DFT results

In the lab, PuNi5 (P6/mmm) shows a volume of 13.62 Å³/atom (diffraction).
Task: estimate the DFT-LDA result for PuNi5 (space group P6/mmm).
Answer: volume 13 Å³ per atom

Q: What does PET-OMat-S (machine-learned potential) give for Si7C (space group Pm) (pressurized to 2.5 GPa)?
A: The volume is 17 Å³ per atom.

Task: estimate the HSE06 hybrid DFT result for Mg3Ga2P4 (space group C2/c) (pressurized to 6 GPa).
Answer: volume 18 Å³ per atom

Experimentally, unstrained Bi2Se3 (R-3m) has a volume of 28.38 Å³/atom (diffraction).
Q: What does r2SCAN+D3(BJ) give for rhombohedral Bi2Se3 (-1% [11-20] uniaxial strain)?
A: The volume is 29 Å³ per atom.

In the lab, Pt2Si (I4/mmm) shows a volume of 15.49 Å³/atom (diffraction).
Task: estimate the rSCAN result for Pt2Si (space group P63/mmc).
Answer: volume 15 Å³ per atom

Q: What does MACE-MPA-0+D3(BJ) (machine-learned potential) give for Sr3SiN3 (space group R-3)?
A: The volume is 18 Å³ per atom.

Task: estimate the SevenNet-l3i5 (machine-learned potential) result for Co5Cu7 (space group Cmmm).
Answer: volume 11 Å³ per atom

Experiment gives unstrained Si3N4 (P63/m) a volume of 10.39 Å³/atom (150 K, diffraction).
Q: What does r2SCAN meta-GGA give for γ-Si3N4 (+1.5% (111) biaxial strain)?
A: The volume is 8 Å³ per atom.

Task: estimate the PET-OMAD-S+D3(BJ) (machine-learned potential) result for W3S2Se2Te2 (space group P3m1) (P3m1 chemical order, 4% hetero-pairs).
Answer: volume 20 Å³ per atom

Task: estimate the r2SCAN meta-GGA result for Sc7Ge2Te2 (space group Imm2) (-0.75% uniaxial strain along [001]).
Answer: volume 22 Å³ per atom

Q: What does r2SCAN meta-GGA give for Pb2HfS4 (space group Pbam)?
A: The volume is 25 Å³ per atom.

Task: estimate the PET-OMat-S (machine-learned potential) result for MnFe11Ir4 (space group Pm-3m) (+0.8% (001) biaxial strain).
Answer: volume 13 Å³ per atom

Q: What does PET-OMAD-S (machine-learned potential) give for MoZn (space group I4/mmm) (+1% (100) biaxial strain)?
A: The volume is 15 Å³ per atom.

Task: estimate the r2SCAN meta-GGA result for CaLa2Ag6 (space group P6/mmm).
Answer: volume 24 Å³ per atom

As measured, SiC (R3m) has a volume of 10.36 Å³/atom (diffraction).
Q: What does r2SCAN+SOC give for 84R-SiC?
A: The volume is 10 Å³ per atom.

Experimentally, TaPd3 (I4/mmm) has a volume of 15.01 Å³/atom (diffraction).
Task: estimate the r2SCAN+SOC result for TiAl3-type TaPd3.
Answer: volume 15 Å³ per atom

Task: estimate the PET-OMat-S (machine-learned potential) result for Nb3RhCo4Ir4 (space group P2/m).
Answer: volume 14 Å³ per atom

Q: What does DFT (PBEsol) give for CaNiF6 (space group R-3) (+2.4% (11-20) biaxial strain)?
A: The volume is 13 Å³ per atom.

Task: estimate the EAM (force field) result for Co3Cu2Al (space group C2/m) (remark: doubtful: it relaxed to a cell whose proportions differ from the given one's by over 8%).
Answer: volume 12 Å³ per atom

Q: What does SevenNet-0+D3(BJ) (machine-learned potential) give for GaSF (space group Amm2)?
A: The volume is 21 Å³ per atom.

Task: estimate the rev-vdW-DF2 result for BiIn2TiTe6 (space group Cm).
Answer: volume 31 Å³ per atom

Task: estimate the DFT (PBEsol) result for Gd2CN2O2 (space group P-3m1).
Answer: volume 14 Å³ per atom

Experimentally, S (Fddd) has a volume of 25.32 Å³/atom (diffraction).
Q: What does r2SCAN+rVV10 give for S (space group P42/mnm)?
A: The volume is 23 Å³ per atom.

Task: estimate the HSE06 hybrid DFT result for Pb4SnSe2Te3 (space group Imm2) (+1.5% biaxial strain in the (010) plane).
Answer: volume 33 Å³ per atom

Q: What does MEAM (force field) give for Ti2VNi3 (space group R-3m) (-2% uniaxial strain along [1-100])?
A: The volume is 14 Å³ per atom.

Q: What does SevenNet-l3i5 (machine-learned potential) give for ordered Ta0.5Nb0.5Mo6 (space group R-3)?
A: The volume is 16 Å³ per atom.

Q: What does MACE-MPA-0 (machine-learned potential) give for NbMo6 (space group R-3m) (-1.2% (0001) biaxial strain)?
A: The volume is 16 Å³ per atom.

Task: estimate the MS-B86bl result for CoFeAs (space group F-43m).
Answer: volume 13 Å³ per atom

Q: What does r2SCAN+D3(BJ) give for C4H5N3Se (space group P-1) (at 1.5 GPa)?
A: The volume is 10 Å³ per atom.

Task: estimate the GFN1-xTB (tight binding) result for Ti3S3Se2Te (space group P3m1) (remark: doubtful: it relaxed to a cell whose proportions differ from the given one's by over 8%).
Answer: volume 18 Å³ per atom

Measurements on ZnTe (F-43m) at ambient pressure find a volume of 28.22 Å³/atom (diffraction).
Task: estimate the PET-OMAD-S+D3(BJ) (machine-learned potential) result for ZnTe (space group Pnma) (at 2 GPa).
Answer: volume 25 Å³ per atom

Q: What does SevenNet-0 (machine-learned potential) give for LaZnGe2 (space group P21/m)?
A: The volume is 22 Å³ per atom.